Calculated properties

| Formula | Space group | Case | experiment | Method | Remark | Result |
|---|---|---|---|---|---|---|
| trigonal ordered Mg0.25Zn0.75O | P3m1, #156 | +2% uniaxial deformation along [0001] | Mg0.25Zn0.75O (alloy, P63mc): band gap 3.83 eV (film, optical absorption) | HSE06@PBE | - | calculated band gap 2.9 eV |
| rhombohedral ordered Ba0.5Sr0.5F2 | R-3m, #166 | - | - | HSE06@PBE | - | calculated band gap 8.6 eV |
| AlBNP | P-6m2 | - | - | PET-MAD-S 1.6+D3(BJ) (machine-learned potential) | without LO-TO splitting | highest zone-center phonon frequency 1032 cm⁻¹ |
| tetragonal AlRu2Ti | P4/mmm, #123 | - | - | PBEsol | - | resistivity times mean free path, ρλ (in the basal plane) 10.31 10⁻¹⁶ Ω m²; resistivity times mean free path, ρλ (along c) 8.810 10⁻¹⁶ Ω m² |
| cubic AuCdLiSn | F-43m, #216 | with the lattice vectors of LiInAuSn | - | LDA | doubtful | mean Fermi velocity 9.991 10⁵ m/s |
| hexagonal boron nitride | P-6m2, #187 | - | BN (cubic, F-43m): Poisson's ratio 0.15 | r2SCAN+rVV10 | - | elastic constant C33 38.09 GPa; elastic constant C44 6.57 GPa; Poisson's ratio (Hill average) 0.218 |
| tetragonal sodium lanthanum titanate | I-42m, #121 | +2.4% biaxial strain parallel to (001) | - | PBEsol | - | lowest optical phonon at the zone centre (negative if imaginary) -167.6 cm⁻¹; mean electronic relative permittivity 6.644; long-wavelength refractive index (mean over directions) 2.578 |
| monoclinic Pb5S3Se3Sn | Cm, #8 | - | - | PET-MAD-S 1.6 (machine-learned potential) | - | lowest optical phonon at the zone centre (negative if imaginary) 13.77 cm⁻¹ |
| rhombohedral Hf2O10SnZr2 | R-3m, #166 | - | - | PBEsol | - | density 8.383 g/cm³; mean distance to the nearest neighbour 2.185 Å; lattice constant a 3.559 Å; lattice constant c 44.32 Å; mean distance from the Sn site to its 8 nearest neighbours 2.201 Å |
| tetragonal GeSb2Se4 | I-4m2, #119 | - | - | PBE | doubtful: it includes the strain energy of another functional's geometry | formation energy -0.2 eV per atom |
| trigonal AlAsInSb | P3m1, #156 | +0.5% uniaxial deformation along [11-20] | - | PBEsol | without LO-TO splitting | highest zone-center phonon frequency 293 cm⁻¹ |
| monoclinic Fe6SiZn | P2/m, #10 | - | - | PBE | - | density of states within about 0.2 eV of the Fermi level 0.631 states/eV per atom; spin polarisation near the Fermi level -3.86 %; largest spin moment on one atom 2.484 μB |
| cubic CaIn | Pm-3m, #221 | -2% uniaxial deformation along [111] | - | PET-MAD-S 1.6 (machine-learned potential) | - | volume 28 Å³ per atom |
| Ru2CoRh | Pmm2 | - | - | PET-OMat-S (machine-learned potential) | not the ground state | lowest optical phonon at the zone centre (negative if imaginary) 120.0 cm⁻¹ |
| trigonal AsBInSb | P3m1, #156 | - | - | PBE | - | density of states within about 0.2 eV of the Fermi level 0.406 states/eV per atom; mean Fermi velocity 7.519 10⁵ m/s |
| LiScN2Br2 | P21/c | - | - | PBEsol | - | volume 23 Å³ per atom |
| trigonal Hg3Mg3S5Se | P3m1, #156 | - | - | PET-OMat-S (machine-learned potential) | - | volume 26 Å³ per atom |
| PbHg3SeTe3 | P4/mmm | - | - | PBE | doubtful | density of states within about 0.2 eV of the Fermi level 0.458 states/eV per atom |
| tin dioxide | - | two-dimensional crystal, uniaxial strain of +2% in the sheet plane, transverse to the shortest primitive vector | - | PBEsol | - | mean distance to the nearest neighbour 2.093 Å; height between the outermost atoms 1.986 Å; shortest distance from Sn to its first shell of neighbours 2.093 Å; longest distance from Sn to its first shell of neighbours 2.122 Å; transverse strain in the plane -0.530 % |
| cubic cobalt | Fm-3m, #225 | - | Debye temperature 410 K (cubic) | r2SCAN | - | elastic Debye temperature 523.8 K |
| orthorhombic CuNaS4Y2 | Cmcm, #63 | - | - | PBEsol | doubtful | mean electronic relative permittivity 6.954 |
| HfTiWN3 | P3m1 | - | - | PET-OMAD-S (machine-learned potential) | - | bulk modulus 290 GPa |
| GeSb2S4 | R-3m | - | - | r2SCAN | - | density of states within about 0.2 eV of the Fermi level 0.375 states/eV per atom |
| rhombohedral cadmium zirconate | R3c, #161 | -3% uniaxial deformation along [1-100] | - | HSE06@PBE | - | calculated smallest direct gap 4.189 eV |
| tetragonal Fe2MnNi9 | P4/mmm, #123 | - | - | SevenNet-l3i5 (machine-learned potential) | - | lowest optical phonon at the zone centre (negative if imaginary) 96.11 cm⁻¹ |
| orthorhombic Ag2F5LiNa2 | Imm2, #44 | P = 12 GPa | - | TPSS | - | calculated smallest direct gap 1.502 eV |
| trigonal sodium tetrachloroindate | P3m1, #156 | - | - | LDA+SOC | - | volume 23 Å³ per atom |
| trigonal Co10CuNi | P3m1, #156 | +0.8% biaxial strain parallel to (0001) | - | PBE | - | lattice constant a 2.522 Å; lattice constant c 24.33 Å; density 8.819 g/cm³; mean distance to the nearest neighbour 2.466 Å; shortest distance from Ni to its first shell of neighbours 2.497 Å; longest distance from Ni to its first shell of neighbours 2.522 Å |
| Si7C4Ge3 | R3m | at 3 GPa | - | rev-vdW-DF2 | - | volume 14 Å³ per atom |
| GeCSi6 | R3 | -3% biaxial strain in the (0001) plane | - | PET-OMat-S (machine-learned potential) | - | volume 16 Å³ per atom |
| monoclinic ordered Sn0.75Ge0.25Se2 | P2/m, #10 | -1% uniaxial deformation along [100] | - | PBE+D3(BJ) | - | energy relative to the unstrained cell 0.734 meV/atom; uniaxial stress, positive in tension -0.936 GPa |
| Mn2Pd3Ag3 | I4mm | - | - | PBE | - | net magnetic moment 1.1 μB per atom |